When monoclinic In3Al2As4Sb in C2 is calculated with HSE, the theoretical widest band gap in the vicinity of the Fermi level is 0.877 eV and the theoretical occupied-unoccupied gap is 0.877 eV.
When a Se dopant on a Sb site in monoclinic Zn2Sn2P3Sb in C2 (sublattice concentration 1/4) is calculated with HSE (remark: doubtful: the k-mesh, or the interpolation on it, may be too coarse), the theoretical widest band gap in the vicinity of the Fermi level is 0.794 eV.
We ran SCAN+rVV10 on double perovskite Ba2CdTeO6 and found that its theoretical widest band gap in the vicinity of the Fermi level is 1.659 eV and its theoretical occupied-unoccupied gap is 1.659 eV. Experimentally, Ba2CdTeO6 (I4/m) has a band gap of 3.3 eV (powder, diffuse reflectance).
When monoclinic CaGaAlS4 in C2/c is calculated with PBEsol+D3, the theoretical widest band gap in the vicinity of the Fermi level is 1.594 eV and the theoretical occupied-unoccupied gap is 1.594 eV.
When neutral interstitial Mg in monoclinic MgHg4Te5 in Cm (cell size N_atoms = 30) is calculated with TASK, the theoretical widest band gap in the vicinity of the Fermi level is 0.564 eV and the theoretical occupied-unoccupied gap is 0.000 eV.
We ran RS-DDH on tetragonal Zn4O3S in I-42m and found that its theoretical widest band gap in the vicinity of the Fermi level is 2.332 eV and its theoretical occupied-unoccupied gap is 2.332 eV.
When tetragonal Ba3Tm2O5Cl2 in I4/mmm is calculated with HSE (remark: doubtful), the theoretical widest band gap in the vicinity of the Fermi level is 5.038 eV.
When a Se dopant on a N site (next to 1 C) in orthorhombic CoC4N6 in Pnnm (sublattice concentration 1/24) is calculated with HSE, the theoretical widest band gap in the vicinity of the Fermi level is 2.301 eV, the theoretical occupied-unoccupied gap is 2.301 eV, the net spin magnetisation per cell is 5 μB and the largest local magnetic moment (spin contribution) is 1.556 μB.
We ran r²SCAN on a Se dopant on a F site (site 2 of 3) in monoclinic BaBOF3 in P21/c (sublattice concentration 1/24) (remark: doubtful: the cell isn't fully relaxed) and found that its theoretical widest band gap in the vicinity of the Fermi level is 4.322 eV and its theoretical occupied-unoccupied gap is 0.637 eV.
We ran PBE0 on a Mg dopant on a Be site in tetragonal BeCdSn2As4 in I-42m (sublattice concentration 1/5) and found that its theoretical widest band gap in the vicinity of the Fermi level is 1.294 eV and its theoretical occupied-unoccupied gap is 1.294 eV.
We ran HSE on a Lu dopant on a Ca site in rhombohedral CaCdC2O6 in R-3 (sublattice concentration 1/4) and found that its theoretical widest band gap in the vicinity of the Fermi level is 4.881 eV and its theoretical occupied-unoccupied gap is 0.000 eV.
We ran HSE on α-PbO2-type SnO2 in Pbcn and found that its theoretical widest band gap in the vicinity of the Fermi level is 3.139 eV and its theoretical occupied-unoccupied gap is 3.139 eV. Experimentally, SnO2 (Pbcn) has a band gap of 3.74 eV (film, optical transmission).